{"compound": "AlN₃ScY", "space_group": "Imm2", "method": "PET-OMAD-S (machine-learned potential)", "remark": "without LO-TO splitting", "maximum zone-center phonon frequency (no LO-TO splitting) [cm-1]": 602}
{"compound": "rhombohedral perovskite KNbO₃", "method": "PET-OMAD-S (machine-learned potential)", "bulk modulus [GPa]": 123, "experimental value": "KNbO3 (Amm2): bulk modulus 142 GPa (high-pressure X-ray diffraction)"}
{"compound": "hexagonal CdTe", "system": "started as Cmc21", "method": "PBE", "second-order elastic constant C33 [GPa]": 61.82, "second-order elastic constant C44 [GPa]": 11.01, "energy difference ΔE with respect to the wurtzite phase [meV/atom]": 0.00, "Poisson's ratio (Voigt–Reuss–Hill average)": 0.335, "longitudinal sound speed in the polycrystalline material [km/s]": 3.085, "v_t (polycrystal) [km/s]": 1.538, "experimental value": "CdTe (zincblende, F-43m): Poisson's ratio 0.41, longitudinal speed of sound 3.35 km/s, transverse speed of sound 1.7 km/s (300 K)"}
{"compound": "monoclinic HfO2", "space_group": "P21/c", "system": "+1.2% biaxial strain in the (001) plane", "method": "MACE-MPA-0 (machine-learned potential)", "energy difference ΔE with respect to the unstrained lattice [meV/atom]": 4.063, "average in-plane stress (σ_xx + σ_yy)/2 (tensile > 0) [GPa]": 4.559}
{"compound": "rock-salt PbSe", "space_group": "Fm3̄m", "system": "-1.6% biaxial strain in the (001) plane", "method": "HSE06", "computed band-gap energy [eV]": 0.77, "experimental value": "unstrained PbSe (NaCl type, Fm-3m): band gap 0.26 eV (at L)"}
{"compound": "TaNbNi6", "space_group": "Pmm2", "system": "+0.75% biaxial strain in the (100) plane", "method": "SevenNet-l3i5 (machine-learned potential)", "energy difference ΔE with respect to the unstrained lattice [meV/atom]": 1.329, "average in-plane stress (σ_xx + σ_yy)/2 (tensile > 0) [GPa]": 2.266}
{"compound": "W4S5Se3", "space_group": "Cm", "system": "Cm order with 35% unlike pairs", "method": "PET-MAD-S 1.6+D3(BJ) (machine-learned potential)", "mean atomic volume [Å^3/atom]": 18.9}
{"compound": "α-OSn", "system": "+1.2% biaxial strain in the (001) plane", "method": "PBEsol+D3(BJ)", "remark": "doubtful: the gap is so narrow that the bands may be crossed or inverted", "computed band-gap energy [eV]": 0.10, "experimental value": "unstrained OSn (P4/nmm): band gap 0.7 eV (indirect, approximate)"}